Simulation summary

When La2YMgO5Cl [P2_1/c, monoclinic] is calculated with HSE, the calculated band gap is 5.21 eV.
When arsenic pentoxide [Pnma, orthorhombic] is calculated with DD-RSH-CAM with spin-orbit coupling, the calculated band gap is 4.79 eV.
When B4As3P [P63mc] is calculated with HSE, the calculated band gap is 1.65 eV.
When LiPa3O8 [I4/mmm] is calculated with B3LYP, the calculated band gap is 4.45 eV.
When La2Mo3S12 [P-421m] is calculated with HSE, the calculated band gap is 1.69 eV.
We ran r²SCAN on Ba6AsH6I3 [R-3m] and found that its calculated band gap is 1.58 eV.
We ran HSE06 with spin-orbit coupling on GaAlO3 [R3c] and found that its calculated band gap is 5.88 eV. When GaAlO3 (alloy, R-3c) is measured, the band gap is 6.45 eV (film, XPS energy-loss onset).
We ran r2SCAN+rVV10 on Cu3VTe2Se2 [Cmm2, orthorhombic] and found that its calculated band gap is 0.68 eV.
When TaAsO4 [P2_1/c, monoclinic] is calculated with r²SCAN, the calculated band gap is 3.50 eV.
When red mercuric iodide is calculated with DD-r2SCANH with spin-orbit coupling, the calculated band gap is 2.14 eV. When HgI2 (P42/nmc) is measured, the band gap is 2.15 eV (tetragonal).
We ran HSE on PbSiO4 [I4_1/amd, tetragonal] and found that its calculated band gap is 1.93 eV.
We ran HSE on HgBe3Te4 [P-4m2, tetragonal] and found that its calculated band gap is 1.75 eV.